PtNi$_{3}$N in Pm$\bar{3}$m by DFT-PBEsol -> cell volume per atom 11 Å3/atom
SnPtS3Se in C2/m by PET-OMAD-S (machine-learned potential) (remark: without LO-TO splitting) -> highest Γ-point phonon frequency 319 cm⁻¹
AlIn$_{4}$As$_{2}$NSb$_{2}$ in Cm by DFT-PBEsol -> cell volume per atom 26 Å3/atom
CuZnZr in P$\bar{6}$m2 by r2SCAN+rVV10 (remark: doubtful) -> basal-plane Drude plasma energy ħω_p 3.262 eV
HfZrO4 in Pc by DFT-PBEsol -> static ε$_{r}$ 24; vs observed: Hf0.5Zr0.5O2 (alloy, Pca21): static permittivity 33.66 (at 100 kHz, 12 nm ALD ferroelectric film between TiN electrodes, annealed at 500 °C, from butterfly-shaped voltage sweep, capacitance-voltage)
Sn$_{3}$GeSe$_{4}$ in Pm by DFT (LDA) -> formation energy -0.3 eV/atom
Y$_{3}$MgN in Pm$\bar{3}$m, under biaxial strain of +3% in the (001) plane, other dimensions fixed by DFT-PBEsol -> E$_{strain}$ 20.78 meV/atom, average of the two in-plane principal stresses (tension taken as positive) 4.551 GPa
NbLiTeO$_{6}$ in R3 by DFT-PBEsol -> formation energy -1.9 eV/atom
Sn2Se3S in Fmm2, on the lattice of Pb2Se3S by DFT-PBEsol -> theoretical E$_{gap}$ 0.0 eV
IrNaSSe in R3m by PET-OMAD-S (machine-learned potential) -> lowest optical-branch frequency at the BZ center (negative for an imaginary mode) 111.0 cm⁻¹
SnMgO$_{3}$ in Cmcm by DFT-PBEsol (remark: without LO-TO splitting) -> highest Γ-point phonon frequency 660 cm⁻¹
PdZr$_{2}$Sb$_{3}$ in P$\bar{4}$m2, biaxially strained by +1.5% in the (001) plane by PBEsol+DMFT -> long-time d-shell moment in the paramagnet (maximum over sites) 0.029 Bohr magnetons, maximum instantaneous local moment of a d shell 0.752 Bohr magnetons, m*/m$_{band}$ 1.007
FeMoV$_{2}$ in F$\bar{4}$3m by DFT-r2SCAN (remark: doubtful) -> DOS near E$_{F}$ (about ±0.2 eV) 0.738 states/eV per atom, average Fermi velocity 3.747 10⁵ m/s, spin polarization around the Fermi energy 20.98 %, largest atomic spin magnetic moment 2.440 Bohr magnetons
Ta3Ir5 in Amm2 by DFT-PBEsol -> formation energy -0.6 eV/atom
V3Mo2Ru in P4/mmm by PET-OMAD-S (machine-learned potential) -> Hill shear modulus 78.15 GPa, modulus of elasticity (Hill average) 210.6 GPa, c$_{11}$ 375.4 GPa, c$_{12}$ 163.6 GPa, c$_{13}$ 148.7 GPa, c$_{33}$ 394.8 GPa
CuLuMgP$_{2}$ in P3m1 by DFT-PBEsol -> cell volume per atom 18 Å3/atom
Mo$_{2}$WZrSi$_{8}$ in P4/mmm by PET-OMat-S (machine-learned potential) -> formation energy -0.4 eV/atom
SnAuLa in P6$_{3}$mc, biaxially strained by +1% in the (0001) plane by DFT-r2SCAN (remark: without LO-TO splitting) -> highest Γ-point phonon frequency 147 cm⁻¹
V$_{3}$TaTi$_{4}$C$_{4}$ in R3m by PET-OMAD-S (machine-learned potential) (remark: doubtful: the cell is unstable against strain in DFT) -> Hill shear modulus 33.89 GPa, modulus of elasticity (Hill average) 95.32 GPa, c$_{11}$ 259.0 GPa, c$_{12}$ 141.0 GPa, c$_{13}$ 104.1 GPa, c$_{33}$ 308.9 GPa
AuAg$_{3}$Se$_{2}$ in R$\bar{3}$m by DFT-PBEsol -> harmonic mean of the directional hole effective masses 0.546 m0
YZr2Cu in P4mm by DFT-PBEsol (remark: without LO-TO splitting) -> highest Γ-point phonon frequency 189 cm⁻¹
double perovskite TaErBa$_{2}$O$_{6}$ by MACE-MPA-0 (machine-learned potential) -> formation energy -3.3 eV/atom
Ti$_{3}$WSSe$_{7}$ in P3m1, in the unit cell of WMo$_{3}$SSe$_{7}$ by r2SCAN+D3(BJ) (remark: without LO-TO splitting) -> highest Γ-point phonon frequency 410 cm⁻¹
AuSrP in P$\bar{6}$m2 by optB88-vdW -> cell volume per atom 24 Å3/atom
GaAlAs2 in P3m1, +1.5% biaxial strain in the (0001) plane, other dimensions held by DFT-PBEsol -> theoretical E$_{gap}$ 0.5 eV
Ga$_{3}$Ir$_{4}$Ge in P4/mmm by r2SCAN-L -> theoretical E$_{gap}$ 0.0 eV
Y6N3S2O in C2/m by DFT (LDA) (remark: doubtful: it includes the strain energy of another functional's geometry) -> formation energy -2.3 eV/atom
Al2O3 in P63/mmc, at 8 GPa by DFT-r2SCAN (remark: without LO-TO splitting) -> highest Γ-point phonon frequency 910 cm⁻¹; vs observed: Al2O3 (corundum, R-3c) at ambient pressure: highest zone-centre phonon 751 cm⁻¹ (ceramic, Raman backscattering)
Al$_{4}$InAs$_{2}$Sb$_{3}$ in Cm, uniaxial strain ε = -2% along [010] by PET-OMAD-S+D3(BJ) (machine-learned potential) -> lowest optical-branch frequency at the BZ center (negative for an imaginary mode) 37.21 cm⁻¹
H₂AlCl₅ in #1 by DFT (LDA) -> cell volume per atom 20 Å3/atom
MgLa2SiO6 in C2/m by DFT-PBEsol -> lowest optical-branch frequency at the BZ center (negative for an imaginary mode) 44.32 cm⁻¹, average electronic part of the relative permittivity 4.742, isotropically averaged refractive index n(λ → ∞) 2.178
Sn$_{2}$Cu$_{2}$Ni$_{3}$Co in Fmmm, at 6 GPa by WC -> DOS near E$_{F}$ (about ±0.2 eV) 0.436 states/eV per atom